Q: What does rVV10 give for tungsten thiotetrachloride (space group P$\bar{1}$) (under 2 GPa) (remark: without LO-TO splitting)?
A: The highest-frequency Γ mode without LO–TO splitting is 543 1/cm.

Task: estimate the r²SCAN result for Mg$_{3}$Y$_{3}$RhSi$_{2}$ (space group P$\bar{6}$2m).
Answer: resistivity ρ at 300 K 40 micro-ohm cm

Task: estimate the DFT-LDA result for MgAgGaSe$_{2}$S (space group P1) (remark: doubtful: it includes the strain energy of another functional's geometry).
Answer: formation enthalpy -0.7 eV per atom

Task: estimate the GGA-PBEsol result for ordered NaKS$_{0.5}$Se$_{0.5}$ (space group P4mm).
Answer: theoretical band gap 1.6 eV

Q: What does GGA-PBEsol give for HfZr2Ru3Fe3Si3 (space group Imm2)?
A: The mean atomic volume is 14 Å³/atom.

Q: What does Stillinger-Weber (force field) give for CdHgZn$_{4}$Se$_{6}$ (space group P3m1)?
A: The softest optical mode frequency at q = 0 (negative if unstable) is 29.86 1/cm.

Q: What does GGA-PBEsol give for discandium carbide (space group R$\bar{3}$m) (cell parameters taken from Y$_{2}$C)?
A: The N(E) within ~0.2 eV of E$_{F}$ is 1.265 states/eV per atom and the avg. Fermi velocity v$_{F}$ is 1.913 10⁵ m/s.

Task: estimate the HSE result for Ga$_{2}$C (space group P6$_{3}$/mmc) (remark: doubtful).
Answer: theoretical E$_{g}$ (direct) 2.197 eV

Q: What does mBEEF give for ZnPt2In (space group Cmcm)?
A: The N(E) within ~0.2 eV of E$_{F}$ is 0.240 states/eV per atom.

Task: estimate the r²SCAN result for Mg$_{2}$VO$_{3}$ (space group C2/m).
Answer: mean atomic volume 9 Å³/atom

Task: estimate the r²SCAN result for ordered Ga$_{0.2}$Al$_{0.8}$Sb$_{0.2}$As$_{0.8}$ (space group Imm2) (under 6 GPa).
Answer: theoretical E$_{g}$ (direct) 1.015 eV

Q: What does r²SCAN give for TaPt$_{5}$ (space group Cmmm) (remark: without LO-TO splitting)?
A: The highest-frequency Γ mode without LO–TO splitting is 178 1/cm.

Task: estimate the r²SCAN result for Cu$_{2}$GaPSe$_{4}$ (space group I$\bar{4}$2m) (cell parameters taken from Cu$_{2}$GaAsSe$_{4}$).
Answer: softest optical mode frequency at q = 0 (negative if unstable) 46.06 1/cm

Task: estimate the r2SCAN+D3(BJ) result for silver(I) iodide (space group Cmme) (remark: without LO-TO splitting).
Answer: highest-frequency Γ mode without LO–TO splitting 203 1/cm
When AgI (P63mc) is measured, the highest zone-centre phonon is 112 cm⁻¹ (nanostructure, Raman scattering).

Q: What does r2SCAN+D3(BJ)-ATM give for Mg2H2O3 (space group P-3m1) (-3% uniaxial strain along [11-20], other dimensions held)?
A: The strain energy is 5.616 meV atom⁻¹ and the uniaxial stress (tension positive) is -7.398 GPa.

Task: estimate the SevenNet-l3i5 (machine-learned potential) result for In$_{2}$Hf$_{2}$O$_{7}$ (space group C2/m).
Answer: formation enthalpy -2.5 eV per atom